When NdFeO3 (space group Pnma) is calculated with PBE+D3, the unit-cell edge length a is 5.658 Å, the unit-cell edge length b is 7.751 Å and the c lattice constant is 5.431 Å. When it is measured, a = 5.578, b = 7.764, c = 5.455 Å (295 K, powder XRD, on the paper's own axes).

When Fe3Al2Si4 (space group Cmcm, No. 63) is calculated with vdW-DF3-opt2, the unit-cell edge length a is 3.638 Å, the unit-cell edge length b is 12.175 Å and the c lattice constant is 10.044 Å. Experimentally, Fe3Al2Si4 (Cmcm) has a = 3.669, b = 12.385, c = 10.147 Å (293 K, diffraction, on the paper's own axes).

We ran vdW-DF2 on D8m Mo5Si3 and found that its unit-cell edge length a is 9.852 Å and its c lattice constant is 5.028 Å. In the lab, Mo5Si3 (I4/mcm) shows a = 9.643, c = 4.91 Å (D8m).

When orthorhombic LiBH4 is calculated with rev-vdW-DF2, the unit-cell edge length a is 7.068 Å, the unit-cell edge length b is 4.362 Å and the c lattice constant is 6.576 Å.